Computed values

Formula	Symmetry	System	Functional	Remark	Result	experiment
tetragonal Rh3ZnAl2(001) surface	No. 123	-	the study of adsorption in HSE06+D4 (starting from r²SCAN's structures)	-	adsorption energy of H by HSE06+D4 -0.70 eV; adsorption energy of CO by HSE06+D4 -2.36 eV; adsorption energy of H less that of CO by HSE06+D4 1.66 eV	-
tetragonal Ag2AlBO4	No. 82	-	evGW0	-	computed band gap 3.16 eV	-
LaMnGe2	Cmcm	-	r²SCAN	-	volume 21.3 Å³ per atom	-
chalcopyrite ZnGeP2	-	bismuth substitutional on germanium	the study of a defect (r²SCAN, along one configuration coordinate)	-	width of the defect's emission band at half its height, at 300 K 0.24 eV; defect's Huang-Rhys factor 4.6	-
hexagonal CaPt3Al2	No. 191	-	r²SCAN	-	volume 17.6 Å³ per atom	-
orthorhombic CaLu2O4	No. 62	-	r²SCAN, of the electrons alone, at long wavelengths	-	refractive index 1.998; birefringence 0.060	-
tetragonal Ag2CuSbTe4	No. 82	-	r²SCAN	-	density 6.04 g/cm³; energy above competing phases 31 meV/atom; cohesive energy 2.73 eV/atom	-
tetragonal ordered Ga0.5Al0.5Sb	No. 115	iron in an interstitial position	r²SCAN+rVV10, against HSE06's band edges	-	defect's donor level, below the conduction-band bottom 0.26 eV; defect's deepest level, from the nearer band edge 0.26 eV	-
Nd3SbTe2	Immm	-	r²SCAN	-	volume 32.4 Å³ per atom	-
monoclinic Mg3Al14O24	No. 8	-	r²SCAN+rVV10	-	net magnetic moment 0.00 μB per atom	-
cubic PdSi(100) surface	No. 198	-	r²SCAN	-	surface energy 0.44 J/m²	-
orthorhombic Ti3PtC	No. 63	face: (1 3 0), rich: C	r²SCAN	-	surface energy of the lowest termination of (130) at the C-rich limit 2.00 J/m²; work function of the lowest termination of (130) at the C-rich limit 4.20 eV	-
trigonal La2SbH3	No. 164	-	r²SCAN	-	net magnetic moment 0.00 μB per atom	-
Y3InN	Pm-3m	-	r²SCAN+rVV10	-	density 5.96 g/cm³; energy above competing phases -99 meV/atom; cohesive energy 5.31 eV/atom; states at Fermi level 0.39 per eV per atom	-
tetragonal Ba16MnZr7O32	No. 123	-	r²SCAN0	-	computed band gap 3.91 eV	-
tetragonal Nb4MoSn2Si(310) surface	No. 140	-	r²SCAN	-	surface energy 2.01 J/m²	-
AgZnGaSe3	Cm	-	DD-r²SCANH with spin-orbit coupling	-	computed band gap 1.35 eV	-
rhombohedral PbNi(BO3)2	No. 148	-	HSE	-	volume 10.0 Å³ per atom	-
Rb2Mo(O2)4	P21/c	-	r²SCAN+rVV10	-	net magnetic moment 0.00 μB per atom	-
trigonal La2O2Se	No. 164	-	r²SCAN+rVV10	-	bulk modulus 101 GPa	-
triclinic La9InTe14(-111) surface	No. 1	-	r²SCAN+rVV10	perhaps lowered by a distortion	surface energy 0.57 J/m²	-
orthorhombic InAl2N3	No. 36	-	r²SCAN	-	electron mass in the lightest direction 0.28 mₑ; electron mass in the heaviest direction 0.29 mₑ; electrons' distance to the next band at their edge 2.37 eV; electrons' least distance to the next band, among the states near their edge 2.29 eV; distance from the electrons' edge to the other spin's 0.00 eV; hole mass in the lightest direction 0.87 mₑ	-
Ca5Sn2As6	Pbam	C on As's site	the study of a defect (r²SCAN+rVV10, against HSE06's band edges)	-	defect's formation energy in mid-gap, under the growth that favours it 2.68 eV	-
δ-SrSiO3	-	-	r²SCAN	-	volume 14.2 Å³ per atom	SrSiO3 (C2/c): volume = 14.92 Å³/atom (293 K, diffraction)